Simulation summary

PbF2 (space group Fm-3m)
functional: MS2
compression modulus: 77 GPa
expt.: bulk modulus = 61 GPa (fluorite)

hcp Os
functional: r2SCAN meta-GGA
compression modulus: 431 GPa
expt.: bulk modulus = 405.2 GPa (300 K)

hashemite (BaCrO₄)
functional: r²SCANh
compression modulus: 56 GPa
expt.: bulk modulus = 53.3 GPa (powder, synchrotron X-ray diffraction in a diamond-anvil cell with helium)

Ca₄GdO(BO₃)₃ (space group Cm)
functional: r²SCAN+D4
compression modulus: 110 GPa

ZrSiO₄ (space group I4₁/amd)
functional: PBE0
compression modulus: 229 GPa
expt.: bulk modulus = 225 GPa (zircon)

orthorhombic BeSiN2 (space group Pna21)
functional: PET-OMAD, Reuss's bound at 300 K, on a structure that the potential relaxed and DFT didn't
compression modulus: 213 GPa

skutterudite IrAs₃
functional: r2SCAN meta-GGA
compression modulus: 144 GPa
expt.: bulk modulus = 150 GPa (skutterudite)

CuInTe2 (space group I-42d)
functional: vdW-DF2
compression modulus: 33 GPa
expt.: bulk modulus = 45 GPa (at room temperature)

KAl3(SO4)2(OH)6 (space group R-3m)
functional: MS2, Reuss's bound, as under hydrostatic pressure
compression modulus: 52 GPa

tetragonal CsPb₂Br₅
functional: SCAN, Reuss's bound, as under hydrostatic pressure
compression modulus: 14 GPa
expt.: bulk modulus = 11.5 GPa (tetragonal layered, high-pressure diffraction)

Mn2Al3Si3O11(OH)3 (space group P21/m)
functional: r²SCAN+U, Reuss's bound at 300 K
compression modulus: 135 GPa

Ti2AlC MAX phase (space group P63/mmc)
functional: OFR2
compression modulus: 147 GPa
expt.: bulk modulus = 139.6 GPa (300 K, resonant ultrasound spectroscopy)

B1 BaO
functional: HSE06+D3
compression modulus: 83 GPa
expt.: bulk modulus = 75.4 GPa (rock salt, 298 K, adiabatic, Hill average of single-crystal constants, ultrasonic pulse)

sillenite Bi₁₂SiO₂₀
functional: AM05
compression modulus: 55 GPa
expt.: bulk modulus = 63 GPa (powder, synchrotron X-ray diffraction under pressure)

β-AgI (space group P63mc)
functional: B3LYP
compression modulus: 22 GPa
expt.: bulk modulus = 24 GPa (β)

PbFeO(BO₃) (space group Pnma)
functional: r²SCAN+rVV10, Reuss's bound, as under hydrostatic pressure
compression modulus: 60 GPa

alpha-LiAlSi₂O₆
functional: revPBE
compression modulus: 120 GPa
expt.: bulk modulus = 123.5 GPa (spodumene, single crystal, 298 K, adiabatic)

Nb₄AlC₃ (space group P6₃/mmc)
functional: rVV10
compression modulus: 210 GPa

stibnite Sb₂S₃
functional: SCAN, Reuss's bound, as under hydrostatic pressure
compression modulus: 24 GPa
expt.: bulk modulus = 27.2 GPa (300 K, synchrotron powder XRD)

EuPO4 (space group P21/c)
functional: r²SCAN+D3
compression modulus: 122 GPa
expt.: bulk modulus = 127 GPa (polycrystal)

ZrB₁₂ (space group Fm3̄m)
functional: HSE06 hybrid DFT
compression modulus: 246 GPa
expt.: bulk modulus = 234 GPa (from elastic constants measured at low temperature)

GaAs
functional: PBEsol, Reuss's bound at 300 K, on the crystal relaxed again in that
compression modulus: 68 GPa
expt.: bulk modulus = 76.9 GPa

V2AlC MAX phase (space group P63/mmc)
functional: r²SCAN, Reuss's bound at 300 K
compression modulus: 178 GPa
expt.: bulk modulus = 152 GPa (polycrystal, ultrasonic speeds of sound)

Ca₂CuO₃ (space group Immm)
functional: r²SCAN+rVV10, Reuss's bound, as under hydrostatic pressure
compression modulus: 124 GPa